Calculated properties

| crystal | space group | case | method | result | lab value |
|---|---|---|---|---|---|
| ReTiSi | P31m | substitutional molybdenum on the rhenium site (MoRe), substitution level 1/9 | PBEsol | ΔE_sub 0.4 eV | - |
| Al₉Ta₂W | Fmmm | - | PBE | volume 16 Å^3/atom | - |
| WMoS4 | Pm | sheet, 2 layers | HSE06@PBE | calculated minimum direct band gap 2.229 eV | bulk WMoS4 (alloy, P63/mmc): smallest direct gap 1.85 eV (photoluminescence) |
| Lu₃YO₆ | Cm | - | PBEsol | volume 13 Å^3/atom | - |
| Hg2ZnTe3 | Imm2 | (010) surface, 20.6 Å film | r2SCAN | E_surf 0.2 J/m2 | - |
| AlInN₂ | I-42d | neutral aluminum-site vacancy (VAl), 32-atom supercell | PBEsol | average outward relaxation of the first-neighbor shell around the defect 0.254 angstrom; max. displacement of host atoms 0.255 angstrom | - |
| CuAu-ordered AlGaN2 | P-4m2 | - | PBEsol | mass per unit volume 4.744 g/cm^3; nearest-neighbor distance averaged over all atoms 1.908 angstrom; average distance between Ga and its 4 nearest neighbours 1.947 angstrom; average distance between Al and its 4 nearest neighbours 1.895 angstrom | - |
| wurtzite CdTe(10-10) surface | P6₃mc | d_slab = 16.2 Å | AM05 | ionization potential 5.3 eV | CdTe (F-43m): ionisation energy 5.9 eV (photoemission threshold) |